DFT results

Crystal & Symmetry & Case & experiment & Functional & Result \\
\hline
Bi2 Mg10 Te7 & P2$_{1}$ & - & - & r2SCAN+rVV10 & B$_{0}$ 35 GPa \\
Ti7B10C2 & P-6m2 & partner: Ti(0001), face: (0 0 1) & - & a learned potential, on a structure that it relaxed and DFT didn't & work of adhesion to Ti(0001) from a machine-learning potential (structure relaxed with the potential, not with DFT) 8.58 J/m² \\
Ni1 Sn2 Te3 & P6$_{3}$/mmc & - & - & r2SCAN+rVV10 & formation enthalpy -0.22 eV per atom \\
La1 N4 Sc1 Sr3 & P1 & - & - & r²SCAN & density 4.81 g cm⁻³; signed distance to the hull of all other phases (positive above) 33 meV atom⁻¹; cohesive energy 4.78 eV per atom \\
Mo1 Se3 Y1 & R32 & - & - & r2SCAN+rVV10 & magnetic moment 0.00 μB/atom \\
spinel CoCr$_{2}$O$_{4}$ & Fd$\bar{3}$m & double counting: following, bands: pbesol, kelvin: 600 & CoCr2O4 (Fd-3m): band gap 2.5 eV (single crystal, 10 K, optical conductivity onset from reflectivity) & PBEsol+DMFT at 600 K, paramagnetic & DMFT band gap in the paramagnetic phase 2.8 eV; largest persistent on-site moment along one axis in the paramagnetic DMFT solution 2.92 μB; maximum DMFT instantaneous local moment √⟨m_z²⟩ 3.06 μB \\
Cr1 Ir2 Ti1 & I4/mmm & double counting: fixed, bands: r2scan, kelvin: 600 & - & r2SCAN+DMFT at 600 K with a fixed double counting & magnetic-ion share of the DMFT DOS at the gap edge where that share is smaller (0 if gapless or if a wide band sets the gap) 0.00 % \\
In3 N5 Y2 & R3m & - & - & r²SCAN & formation enthalpy -0.78 eV per atom \\
NiCo3S4 & R-3m & - & - & r2SCAN+rVV10 & largest atom-resolved magnetic moment 0.97 μB; spontaneous magnetization 0.00 T; magnitude of the spin polarization at the Fermi level 0.00 %; energy advantage of parallel spin alignment over the best alternative arrangement -17.2 meV per magnetic atom \\
AgMg2(PO4)2 & P-1 & - & - & r²SCAN & B$_{0}$ 85 GPa \\
Nb1 O3 Y1 & P$\bar{1}$ & - & - & r²SCAN & calculated energy gap 0.46 eV \\
O2 Sr1 Ti1 & C2/m & - & - & r2SCAN+U & formation enthalpy -2.87 eV per atom \\